Within PET-OMat-S (machine-learned potential), intermetallic Zr$_3$Ti$_3$Hg$_2$ in R32, No. 155 (remark: without LO-TO splitting) is found to have a highest optical phonon frequency at Γ of 267 cm-1.
Within RPBE, ReNbTe4 in P3m1 is found to have a magnetization M of 0.16 Bohr magnetons per atom.
high quartz (silica) (biaxially strained by -1% in the (11-20) plane) was studied in GGA-PBE, where its E(ε) − E(0) equals 1.895 meV atom⁻¹ and its mean in-plane stress (negative in compression) equals -2.009 GPa.
WMoS$_4$ (tungsten molybdenum sulfide) in P-6m2, No. 187 was studied in GFN1-xTB (tight binding) (remark: doubtful: it relaxed to a cell whose proportions differ from the given one's by over 8%), where its volume per atom equals 17.3 Å³/atom.
In3ScO6 in R3 was studied in GGA-PBEsol, where its calculated density equals 6.449 g/cm3, its average distance from each atom to its closest neighbor equals 2.104 Å, its length of lattice vector a equals 5.464 Å, its c-axis length equals 14.50 Å and its mean In-site bond distance (CN = 6) equals 2.197 Å.
Within DFT-LDA, intermetallic ScCu in Pm-3m, No. 221 (with the lattice vectors of ScAg) is found to have an electronic density of states near the Fermi level (within about 0.2 eV) of 0.826 states/eV per atom and an average v$_F$ of 4.170 10⁵ m/s.
Within PBE+D3(BJ), S$_2$Se$_2$TaW in P3m1, No. 156 (biaxially strained by +0.5% in the (0001) plane) is found to have an electronic density of states near the Fermi level (within about 0.4 eV) of 0.340 states/eV per atom, an E(ε) − E(0) of 0.651 meV atom⁻¹ and a mean in-plane stress (negative in compression) of 1.210 GPa.
WVO4 in Cmmm was studied in GGA-PBE, where its calculated density equals 7.613 g/cm3, its average distance from each atom to its closest neighbor equals 1.967 Å, its length of lattice vector a equals 6.645 Å, its unit-cell edge length b equals 6.855 Å, its c-axis length equals 2.862 Å and its mean W-site bond distance (CN = 6) equals 1.997 Å.
ZrTiO$_4$ (zirconium titanate) in Cm, No. 8 (uniaxial strain ∥ [010]: -1.6%) was studied in GLLB-SC (remark: doubtful), where its electron effective mass equals 5.52 m₀.
Within PBE+D3(BJ), NbWMo$_2$S$_8$ (niobium tungsten molybdenum sulfide) in Imm2, No. 44 (biaxially strained by +1.5% in the (010) plane) is found to have a distance from niobium to the furthest atom in its first coordination sphere of 2.463 Å and a strain perpendicular to the (010) plane of -0.389 %.
Within HSE06@PBE, wolframite-type indium niobate is found to have a calculated minimum vertical band gap of 5.368 eV.
A 2D form of BiCl$_6$Sb was studied in DFT-LDA, where its conduction band minimum below the vacuum level equals 4.64 eV.
Within GGA-PBE, S$_2$SeTeV$_2$ in P3m1, No. 156 (with the lattice vectors of Mo$_2$S$_2$SeTe) is found to have an electronic density of states near the Fermi level (within about 0.4 eV) of 0.515 states/eV per atom, a spin polarisation near the Fermi level of -28.75 % and a largest on-site spin moment of 1.159 μB.
wurtzite GaN in P63mc (+0.75% biaxial strain in the (0001) plane) was studied in GGA-PBEsol, where its volume per atom equals 11.5 Å³/atom. In experiments on unstrained GaN (P63mc), the volume is 11.52 Å³/atom (diffraction).
TiIrO$_4$ (titanium iridium oxide) in Pmmm, No. 47 was studied in DFT-LDA, where its electronic density of states near the Fermi level (within about 0.4 eV) equals 0.264 states/eV per atom.
Re$_2$S$_7$SeSn$_2$ in P3m1, No. 156 was studied in DFT-LDA, where its electronic density of states near the Fermi level (within about 0.4 eV) equals 0.367 states/eV per atom.